Formula, Symmetry, Case, Theory, Remark, Result, experimental value
Hf3ScGe4Sb4, I4mm, -, PET-OMAD-S (machine-learned potential), -, formation energy -0.57 eV/atom, -
Y-Ir compound YIr3, C2/m, "(100)-oriented surface, 8.6 Å film", r²SCAN+rVV10, -, surface energy 2.41 J/m2, -
Ca2BN2F, Pnma, -, HSE06, -, computed band gap 4.13 eV, -
Cu-Al compound CuAl7, P1, "neutral copper antisite on the aluminum site (next to 12 Al), 32-atom cell", HSE03, -, density of states within about 0.4 eV of the Fermi level 0.300 states/eV per atom, -
Ag-Al compound AgAl, C2/m, "(100)-oriented surface, 12.2 Å film", PBEsol, -, work function 4.47 eV, -
PdGeBi (100) surface, C2/m, 4.4 Å film, HSE06, -, computed band gap 0.00 eV, -
Hf2ZrTi2S10 (hafnium zirconium titanium sulfide), P3m1, "bromine substitutional on sulfur (site 8 of 10), 1 in 30", r²SCAN+rVV10, -, computed gap between filled and empty levels 0.000 eV, -
Co5Si (cobalt silicide), P4/mmm, "(101)-oriented surface, 9.9 Å film", r2SCAN, -, work function 4.44 eV, -
Ti3AgS6 (titanium silver sulfide), R-3, "(11-20)-oriented surface, 8.8 Å film", BEEF-vdW, -, work function 5.55 eV, -
Ba2CaRuO6, Fm-3m, "(110) surface, 5.9 Å film", r2SCAN, not the ground state, surface energy 0.96 J/m2, -
HZn2BO4, P21, -, HSE12s, -, computed widest gap near the Fermi level 5.253 eV; computed gap between filled and empty levels 5.253 eV, "band gap = 5.33 eV (powder, 295 K, diffuse reflectance)"
Mg3CdSe4, P-43m, "Sb substituting for Se, 1 in 16", PBEsol+SOC, "doubtful: the moment doesn't fit the electron count, so bands are partly filled on this k-mesh", "net spin moment of the cell 0.759 μB; largest spin moment on one atom 0.158 μB; largest orbital moment on one atom, in size 0.031 μB", -
Lu2Si2O7, C2/m, "La substituting for Lu, 1 in 6", r²SCAN+D3(BJ), -, substitution energy 0.21 eV, -
Mg4Zn3CdS8 (magnesium zinc cadmium sulfide), P1, -, SG4, doubtful: it includes the strain energy of another functional's geometry, formation energy -0.99 eV/atom, -
Ta-Mn-Co compound TaMnCo2, Fm-3m, "molybdenum substitutional on manganese, 1 in 8", r2SCAN, -, substitution energy 1.12 eV, -
Sr-Ca-Ag compound SrCaAg, C2/m, -, PBEsol, -, density of states within about 0.2 eV of the Fermi level 0.710 states/eV per atom, -
ZnSc2SnN4 (zinc scandium tin nitride), Pm, -, PBEsol, doubtful, mean electronic relative permittivity 7.283; long-wavelength refractive index (mean over directions) 2.699, -
HfTaS3Se, -, two-dimensional crystal, r2SCAN, -, lattice constant a 3.527 Å; lattice constant b 6.145 Å; height between the outermost atoms 3.105 Å, -
VWRu, P4/nmm, "(100) surface, 7.6 Å film", optB88-vdW, -, computed band gap 0.00 eV, -
Ag3Cu, P4/nmm, -, mBEEF, doubtful: it includes the strain energy of another functional's geometry, formation energy 0.04 eV/atom, -
TbAu2Si2, I4/mmm, -, r2SCAN, -, density of states within about 0.4 eV of the Fermi level 0.760 states/eV per atom; spin polarisation near the Fermi level -66.94 %; largest spin moment on one atom 5.846 μB, ordered moment = 8.7 μB (for Tb)
Hf6Sn2Ge, P-62m, -, SG4, doubtful: it includes the strain energy of another functional's geometry, formation energy -0.57 eV/atom, -
delafossite AgAlO2, R-3m, "Pt substituting for Ag, 1 in 7", r2SCAN, -, computed widest gap near the Fermi level 1.379 eV; computed gap between filled and empty levels 0.000 eV, "undoped AgAlO2 (3-layer polytype, R-3m): band gap = 3.2 eV (powder, diffuse reflectance)"
Al2PSb, Pmc21, "(110) surface, 10.6 Å film", LAK, -, computed band gap 1.85 eV, -
NaLiNiO2 (sodium lithium nickel oxide), P3m1, -, TASK, -, density of states within about 0.4 eV of the Fermi level 0.250 states/eV per atom; spin polarisation near the Fermi level -99.99 %; largest spin moment on one atom 1.557 μB, -
La2ZnGe (lanthanum zinc germanide), Fm-3m, "potassium substitutional on lanthanum, 1 in 16", PBEsol, -, density of states within about 0.4 eV of the Fermi level 0.706 states/eV per atom, -
HfRhP (hafnium rhodium phosphide), P31m, "neutral rhodium antisite on the hafnium site, 27-atom cell, from the pure elements", PET-MAD-S 1.6 (machine-learned potential), -, formation energy 1.84 eV, -
BaCoTe2O8, C2/m, -, HISS, -, electron effective mass 0.53 m_e, -
NiPtO3 (nickel platinum oxide), R-3, "(11-20)-oriented surface, 5.1 Å film", PBEsol, not the ground state; doubtful, surface energy 1.15 J/m2, -
BaMg2S3 (barium magnesium sulfide), Immm, -, GW (G₀W₀@r²SCAN), -, computed widest gap near the Fermi level 3.442 eV; computed gap between filled and empty levels 3.442 eV, -
Ru-Co-Cu-Al compound RuCo2CuAl4, I4/mmm, "(100)-oriented surface, 3.9 Å film", PBEsol+SOC, -, magnetic moment 0.31 μB/atom, -
Ca2Rh4AlSi3 (calcium rhodium aluminum silicide), P-4m2, "neutral silicon-site vacancy (5-fold site), 40-atom cell, from the pure elements", PBEsol, doubtful, formation energy 3.40 eV, -